Q: What does SevenNet-l3i5 (machine-learned potential) give for SiGeS2Se2 (P21/m) (remark: doubtful: it includes the strain energy of another functional's geometry)?
A: The enthalpy of formation is -0.25 eV/atom.

Task: estimate the PET-OMAD-S (machine-learned potential) result for Sb4Se3S3 (Cm) (remark: doubtful: it includes the strain energy of another functional's geometry).
Answer: enthalpy of formation -0.24 eV/atom

When FeSe2 (Pnnm) is measured, the formation enthalpy is -109 kJ/mol (give or take 0.052, at 298 K).
Task: estimate the r²SCAN+rVV10 result for marcasite-type FeSe2 (Pnnm) (remark: doubtful: it includes the strain energy of another functional's geometry).
Answer: enthalpy of formation -0.34 eV/atom

Q: What does DFT (PBEsol) give for TaPO5 (C2/m)?
A: The enthalpy of formation is -2.53 eV/atom.

Q: What does r2SCAN meta-GGA give for ZrMoN2 (P-6m2)?
A: The enthalpy of formation is -1.04 eV/atom.

Q: What does PBE+D3(BJ) give for a 2D sheet of BiSbTe3 (C2/m) (thickness 1 layer)?
A: The enthalpy of formation is -0.08 eV/atom.

Q: What does PET-OMat-S (machine-learned potential) give for Zn4S3Se (P3m1)?
A: The enthalpy of formation is -0.78 eV/atom.

Q: What does DFT (PBE) give for HfRhGa (P-62m)?
A: The enthalpy of formation is -0.81 eV/atom.

Task: estimate the PBEsol+D3 result for SnGeSi2O8 (P1).
Answer: enthalpy of formation -2.05 eV/atom

Task: estimate the DFT-LDA result for WP2 (Cmc21).
Answer: enthalpy of formation -0.50 eV/atom

Task: estimate the DFT (PBE) result for Zr2TaTiSi8 (Cm).
Answer: enthalpy of formation -0.53 eV/atom

Q: What does DFT (PBEsol) give for Ca2I3Br (C2/m)?
A: The enthalpy of formation is -1.88 eV/atom.

Task: estimate the r2SCAN meta-GGA result for a 2D sheet of niobium diselenide (P63/mmc) (thickness 1 layer) (remark: doubtful: it includes the strain energy of another functional's geometry).
Answer: enthalpy of formation -0.96 eV/atom

Task: estimate the DFT (PBE) result for CdHg3S2Te2 (Cmm2) (remark: doubtful).
Answer: enthalpy of formation -0.21 eV/atom

Task: estimate the SevenNet-l3i5 (machine-learned potential) result for Ti3CN2 (P-3m1).
Answer: enthalpy of formation -1.50 eV/atom

Q: What does r2SCAN meta-GGA give for Nb6Si2CN3 (Amm2)?
A: The enthalpy of formation is -0.48 eV/atom.

Task: estimate the r2SCAN meta-GGA result for K4AgAuAs2 (C2/m) (remark: doubtful: it includes the strain energy of another functional's geometry).
Answer: enthalpy of formation -0.57 eV/atom

Q: What does r²SCAN+rVV10 give for a 2D sheet of InGaSe2 (P-3m1) (thickness 1 layer) (remark: doubtful: it includes the strain energy of another functional's geometry)?
A: The enthalpy of formation is -0.59 eV/atom.

Q: What does DFT (PBE) give for Nb2W2S5Se3 (Pm) (remark: doubtful: it includes the strain energy of another functional's geometry)?
A: The enthalpy of formation is -0.83 eV/atom.

Q: What does DFT (PBEsol) give for PbSiC2 (R3m)?
A: The enthalpy of formation is 0.81 eV/atom.

Task: estimate the MACE-MPA-0+D3(BJ) (machine-learned potential) result for Ga5AlSb6 (C222).
Answer: enthalpy of formation -0.11 eV/atom

Task: estimate the DFT-LDA result for cubic Sc3In (remark: doubtful: it includes the strain energy of another functional's geometry).
Answer: enthalpy of formation -0.36 eV/atom

Q: What does r2SCAN meta-GGA give for PaSO (F-43m)?
A: The enthalpy of formation is -2.35 eV/atom.

Task: estimate the PET-OMat-S (machine-learned potential) result for IrNiGaBi (Pmn21).
Answer: enthalpy of formation -0.07 eV/atom

Task: estimate the PET-OMAD-S+D3(BJ) (machine-learned potential) result for a 2D sheet of Sn2GeSe6 (C2/m) (thickness 1 layer).
Answer: enthalpy of formation -0.15 eV/atom

Q: What does PET-OMat-S (machine-learned potential) give for HfTaN2 (P-6m2)?
A: The enthalpy of formation is -1.45 eV/atom.

Q: What does DFT (PBE) give for ZrTa2Si6 (C222)?
A: The enthalpy of formation is -0.50 eV/atom.

Q: What does r2SCAN meta-GGA give for Hf2Zr2TaNbN6 (C2) (remark: doubtful: it includes the strain energy of another functional's geometry)?
A: The enthalpy of formation is -1.69 eV/atom.

Q: What does PBE+D3 give for a 2D sheet of Sb4SeS5 (Cm) (thickness 1 layer)?
A: The enthalpy of formation is -0.26 eV/atom.

Q: What does AM05 give for GaAlAs2 (Cm) (remark: doubtful: it includes the strain energy of another functional's geometry)?
A: The enthalpy of formation is -0.38 eV/atom.

Q: What does PBE+D3(BJ) give for MoReS2Se2 (Cm)?
A: The enthalpy of formation is -0.56 eV/atom.

Q: What does DFT (PBEsol) give for WGeSi (I4mm)?
A: The enthalpy of formation is -0.22 eV/atom.